Simulation summary

* trigonal Cd3Hg3S2Se4 (space group No. 156): r²SCAN (remark: without LO-TO splitting) highest zone-center phonon 275 cm⁻¹
* monoclinic CCa2Ge2Os2 (space group No. 12), strained +3.6% in shear between [010] and [001]: PET-OMAD-S (machine-learned potential) (remark: without LO-TO splitting) highest zone-center phonon 928 cm⁻¹
* D022 Ni3Ta, (001) biaxial strain, ε = -2.4%: PBEsol (remark: without LO-TO splitting) highest zone-center phonon 278 cm⁻¹
* tetragonal V-Ga compound V2Ga (space group No. 139): r²SCAN (remark: without LO-TO splitting) highest zone-center phonon 266 cm⁻¹
* trigonal indium gallium aluminum arsenide (In4GaAlAs6) (space group No. 156): r²SCAN (remark: without LO-TO splitting) highest zone-center phonon 359 cm⁻¹
* rhombohedral F6Na8S (space group No. 148), keeping the Ag8SF6 lattice: r²SCAN (remark: without LO-TO splitting) highest zone-center phonon 355 cm⁻¹
* orthorhombic indium aluminum phosphide (InAl5P6) (space group No. 21): r²SCAN (remark: without LO-TO splitting) highest zone-center phonon 449 cm⁻¹
* PbHg2ZnS4 (space group I-42m): r²SCAN (remark: without LO-TO splitting) highest zone-center phonon 298 cm⁻¹
* cubic Ir-Cu compound IrCu (space group No. 221): LDA (remark: without LO-TO splitting) highest zone-center phonon 257 cm⁻¹
* LaCuTe (space group P-6m2): rev-vdW-DF2 (remark: without LO-TO splitting) highest zone-center phonon 169 cm⁻¹
* rhombohedral As5GaIn6Sb2 (space group No. 160): r²SCAN (remark: without LO-TO splitting) highest zone-center phonon 247 cm⁻¹
* cubic potassium tin niobium oxide (K2SnNbO6) (space group No. 225): PBEsol (remark: without LO-TO splitting) highest zone-center phonon 817 cm⁻¹
* AgCuAsO4 (space group I-4): HISS (remark: doubtful: it relaxed to a cell whose proportions differ from the given one's by over 8%; without LO-TO splitting) highest zone-center phonon 884 cm⁻¹
* tetragonal cobalt chromium selenide (Co2CrSe4) (space group No. 111), keeping the Co2CrS4 lattice: rVV10 (remark: without LO-TO splitting) highest zone-center phonon 380 cm⁻¹
* ζ′-Au5Sn, +1.5% [0001] uniaxial strain, lateral dimensions fixed: r²SCAN (remark: without LO-TO splitting) highest zone-center phonon 123 cm⁻¹
* SrCa5O6 (space group C2/m): PET-OMat-S (machine-learned potential) (remark: without LO-TO splitting) highest zone-center phonon 453 cm⁻¹
* orthorhombic Ba-La-Zn compound BaLa2Zn2 (space group No. 65): HSE06 (remark: without LO-TO splitting) highest zone-center phonon 166 cm⁻¹
* trigonal Hg2STe (space group No. 156): CHGNet 0.3.0 (machine-learned potential) (remark: doubtful: it relaxed to a cell whose proportions differ from the given one's by over 8%; without LO-TO splitting) highest zone-center phonon 225 cm⁻¹
* rhombohedral AsIn2N (space group No. 160): r²SCAN (remark: without LO-TO splitting) highest zone-center phonon 486 cm⁻¹
* rock-salt InN (space group No. 225), uniaxial strain ∥ [110]: -1.5%: SevenNet-l3i5 (machine-learned potential) (remark: without LO-TO splitting) highest zone-center phonon 290 cm⁻¹; vs experiment: InN (F-43m): highest zone-centre phonon = 457 cm⁻¹ (film, Raman scattering)
* orthorhombic Pd-Tl compound Pd5Tl (space group No. 65): PET-OMat-S (machine-learned potential) (remark: without LO-TO splitting) highest zone-center phonon 183 cm⁻¹
* NaAgH3 (space group I4/mmm): HSE06 (remark: without LO-TO splitting) highest zone-center phonon 1371 cm⁻¹
* AlHf2N MAX phase (space group No. 194): MACE-MPA-0 (machine-learned potential) (remark: without LO-TO splitting) highest zone-center phonon 388 cm⁻¹
* NaLiSrBr4 (space group Cm): WC (remark: without LO-TO splitting) highest zone-center phonon 270 cm⁻¹